PBE run on Nb₂TiCrN₄ in P2/m, monoclinic finished: mean Nb-site bond distance (CN = 6) = 2.215 Å
PBEsol run on ordered Ga₀.₅Al₀.₅BN₂ in R3m, rhombohedral finished: θD^el = 916.1 K
PBEsol run on ordered PbHg₀.₅Zn₀.₅S₂ in Cm, monoclinic finished: formation energy from the elements = -0.43 eV/atom
r2SCAN run on Hf₂TaSiO₈ in P4̄m2, tetragonal, pressurized to 1.5 GPa finished: mean density of states in a window of roughly ±0.4 eV centred on EF = 0.211 states/eV per atom
GLLB-SC run on SnPtS₄ in C2/m, monoclinic, under biaxial strain of +1.5% in the (001) plane finished: conduction-band effective mass = 0.44 m₀
HSE06@PBE run on BaPbHf₂O₆ in P4/mmm, tetragonal, under biaxial strain of -1.6% in the (001) plane finished: theoretical minimum vertical band gap = 4.801 eV
PBEsol run on MoPtS₄, two-dimensional structure finished: mean density of states in a window of roughly ±0.2 eV centred on EF = 0.730 states/eV per atom
PBE run on IrCo₂Ni in P4/mmm, tetragonal, pressurized to 8 GPa finished: volume change = -3.330 %
MACE-MPA-0 (machine-learned potential) run on Al4PAs2Sb in R3m finished: stiffness matrix element C44 = 30.12 GPa, Hill-averaged Poisson ratio = 0.309, HV (empirical estimate) = 5.003 GPa, polycrystalline longitudinal sound velocity = 5.799 km s⁻¹, shear sound speed (polycrystalline) = 3.051 km s⁻¹, θD^el = 352.4 K
r2SCAN run on ordered Ta₀.₇₅Nb₀.₂₅C in C2/m, monoclinic, +1.6% [010] uniaxial strain finished: a-axis length = 10.44 Å, b-axis length = 3.211 Å, c-axis lattice parameter = 5.462 Å, ρ = 12.59 g/cm³, mean nearest-neighbor separation = 2.228 Å, shortest center-to-vertex distance in the Ta coordination polyhedron = 2.221 Å
CHGNet 0.3.0 (machine-learned potential) run on ordered Sn₀.₁₂₅Si₀.₈₇₅ in R3, rhombohedral, lattice fixed to that of GeSi₇ (remark: without LO-TO splitting) finished: top zone-centre optical mode = 366 cm^-1
PET-OMat-S (machine-learned potential) run on BeGeP2 in I-42d, +1.5% uniaxial strain along [001] finished: cell volume per atom = 17.9 A^3/atom
r2SCAN run on GaAl2AsSb2 in P3m1 finished: formation energy from the elements = -0.35 eV/atom
PET-OMAD-S+D3(BJ) (machine-learned potential) run on ordered Hf₀.₅Zr₀.₅SnS₄ in Pm, monoclinic, under biaxial strain of -2% in the (001) plane finished: elastic strain energy = 6.073 meV per atom, average of the two in-plane principal stresses (tension taken as positive) = -2.395 GPa
PBEsol run on IrMoO5 in Amm2, +1.6% biaxial strain in the (001) plane, other dimensions held finished: mean density of states in a window of roughly ±0.2 eV centred on EF = 0.296 states/eV per atom, average of the two in-plane principal stresses (tension taken as positive) = 8.813 GPa
PBE run on TlGaSeTe in Fmmm finished: maximum distance from Tl to its first-shell neighbors = 3.588 Å
MACE-MPA-0 (machine-learned potential) run on ThIrIn in P6̄2m, hexagonal finished: lowest ω_opt(Γ) (< 0 if imaginary) = 58.56 cm^-1
MACE-MPA-0 (machine-learned potential) run on MgZn₆O₇ in Imm2, orthorhombic, ε_biax = +3% in the (001) plane, all other strains zero finished: elastic strain energy = 17.26 meV per atom, average of the two in-plane principal stresses (tension taken as positive) = 6.920 GPa
AM05 run on copper indium oxide in P3m1, trigonal finished: mean density of states in a window of roughly ±0.2 eV centred on EF = 0.426 states/eV per atom, average Fermi velocity = 1.931 10⁵ m/s
revPBE run on Mg₂PdZn in P4/mmm, tetragonal, uniaxially strained by +1% along [001], zero transverse strain finished: lowest ω_opt(Γ) (< 0 if imaginary) = 100.8 cm^-1
LDA run on MnNi₂SnS₆ in Cm, monoclinic finished: mean density of states in a window of roughly ±0.2 eV centred on EF = 0.560 states/eV per atom
r2SCAN run on ordered Ta₃Ge₀.₅Si₀.₅ in Pm3̄, cubic, under biaxial strain of -0.5% in the (110) plane finished: mean density of states in a window of roughly ±0.2 eV centred on EF = 0.968 states/eV per atom
PBEsol+D3(BJ) run on Bi₅SbTe₉, two-dimensional structure, biaxially strained in plane by -1% finished: hole conductivity effective mass (directional harmonic mean) = 0.848 m₀
HSE06 run on InAlO₃ in P6₃/mmc, hexagonal, lattice fixed to that of InGaO₃ finished: theoretical minimum vertical band gap = 3.534 eV
PBEsol run on InSbTe₃, two-dimensional structure (remark: doubtful) finished: IP = 4.82 eV
PBEsol run on ordered BaZr₀.₅Ti₀.₅O₃ in Fm3̄m, cubic, +1.5% [110] uniaxial strain finished: ρ = 6.225 g/cm³, mean nearest-neighbor separation = 2.168 Å, shortest center-to-vertex distance in the Ti coordination polyhedron = 1.968 Å, maximum distance from Ti to its first-shell neighbors = 1.989 Å, average strain perpendicular to the loading direction = -0.362 %
PBE run on ordered HfS₀.₂₅Se₁.₂₅Te₀.₅ in Pm, monoclinic, lattice fixed to that of Mo₄SSe₅Te₂ finished: mean density of states in a window of roughly ±0.4 eV centred on EF = 0.587 states/eV per atom
WC run on β-tin nitride finished: lowest ω_opt(Γ) (< 0 if imaginary) = -94.20 cm^-1
PBE run on rock-salt zirconium nitride in Fm3̄m, cubic, -1.6% [001] uniaxial strain finished: theoretical band gap Eg = 0.00 eV [observed: unstrained ZrN (Fm-3m): band gap 0 eV (a metal, no gap)]
PBEsol run on WMoN2 in Pmc21, -2.4% biaxial strain in the (010) plane, other dimensions held finished: mean density of states in a window of roughly ±0.2 eV centred on EF = 0.391 states/eV per atom, average of the two in-plane principal stresses (tension taken as positive) = -26.03 GPa
PBE+D3(BJ) run on ordered Cd₀.₅Hg₀.₅Br₂ in P4̄m2, tetragonal, under biaxial strain of -1% in the (001) plane (remark: without LO-TO splitting) finished: top zone-centre optical mode = 192 cm^-1
RPBE run on GeSSe, two-dimensional structure, lattice fixed to that of SnSSe (remark: doubtful) finished: IP = 6.68 eV